First-principles data

formula  space group  case  functional  remark  result  observed
manganese telluride  P6_3/mmc, no. 194  [11-20] axis strained uniaxially by -2%  TPSS  not the ground state  electronic density of states near the Fermi level (within about 0.2 eV) 0.844 states/eV per atom; average Fermi velocity 3.772 10⁵ m/s; spin polarisation near the Fermi level -26.11 %; largest single-site spin moment (m_max) 3.654 μ_B  MnTe (P63/mmc): ordered moment 4.62 μB (for Mn, at 2 K, by neutron diffraction, on a single crystal)
Pb2GeSn  P3m1  -  DFT (PBEsol)  -  electronic density of states near the Fermi level (within about 0.2 eV) 0.258 states/eV per atom; average Fermi velocity 4.292 10⁵ m/s  -
YCI  -  sheet, +3% uniaxial strain along a shortest lattice vector  DFT (PBEsol)  -  electronic density of states near the Fermi level (within about 0.2 eV) 0.282 states/eV per atom  -
LaAu  Pm-3m, no. 221  -  vdW-DF-C09  -  electronic density of states near the Fermi level (within about 0.2 eV) 0.896 states/eV per atom; average Fermi velocity 6.069 10⁵ m/s  -
Ag2CuSn  Pmm2  +2% uniaxial strain along [010]  PW91  -  electronic density of states near the Fermi level (within about 0.2 eV) 0.260 states/eV per atom  -
α-molybdenum monoboride  -  ε_biax = -3.6% in the (110) plane, all other strains zero  DFT-LDA  -  electronic density of states near the Fermi level (within about 0.2 eV) 0.289 states/eV per atom; E_strained − E_unstrained 76.94 meV/atom; mean in-plane stress (negative in compression) -37.07 GPa  -
PbSi2  P3m1, no. 156  -  LAK  -  electronic density of states near the Fermi level (within about 0.2 eV) 0.036 states/eV per atom  -
YAu2Tl  Fm-3m, no. 225  -  MS2  -  electronic density of states near the Fermi level (within about 0.2 eV) 0.422 states/eV per atom; average Fermi velocity 8.844 10⁵ m/s  -